Q: What does MACE-MPA-0 (machine-learned potential) give for MoSi2-type Au₂Al [No. 139]?
A: The cell volume per atom is 16.9 A^3/atom.

Task: estimate the PET-OMat-S (machine-learned potential) result for MgY2Ag [P4mm].
Answer: cell volume per atom 25.7 A^3/atom

Task: estimate the HSE06 result for NaHgSbO₄ [No. 82] (remark: doubtful: it relaxed to a cell whose proportions differ from the given one's by over 8%).
Answer: cell volume per atom 19.0 A^3/atom

Task: estimate the CHGNet 0.3.0 (machine-learned potential) result for SnSi3 [R-3m] (+1.5% biaxial strain in the (0001) plane).
Answer: cell volume per atom 24.2 A^3/atom

Q: What does LDA give for Cd₄Te₃Se [No. 215]?
A: The cell volume per atom is 31.1 A^3/atom.

Q: What does r²SCAN give for Cs₄TlBr₅ [No. 79] (+0.5% biaxial strain in the (001) plane)?
A: The cell volume per atom is 47.0 A^3/atom.

Task: estimate the HSE12s result for NiAl₅ [No. 12].
Answer: cell volume per atom 14.7 A^3/atom

Q: What does r2SCAN+rVV10 give for NiWO4 [P2/c] (-1% biaxial strain in the (001) plane) (remark: not the ground state)?
A: The cell volume per atom is 10.4 A^3/atom.
Experiment gives unstrained NiWO4 (P2/c) a volume of 10.65 Å³/atom (diffraction).

Q: What does LDA give for LaZrNi₂Ge₂ [No. 164]?
A: The cell volume per atom is 17.5 A^3/atom.

Q: What does r2SCAN-L give for MgCdSe₂ [No. 8]?
A: The cell volume per atom is 27.5 A^3/atom.

Q: What does GGA-PBEsol give for NbS [Pm-3m]?
A: The cell volume per atom is 18.1 A^3/atom.
As measured, NbS (P-6m2) has a volume of 15.55 Å³/atom (diffraction).

Task: estimate the r²SCAN result for CoPdCu₂N [No. 123] (remark: doubtful: the run may have ended in a false, metastable or unconverged electronic or spin state).
Answer: cell volume per atom 11.3 A^3/atom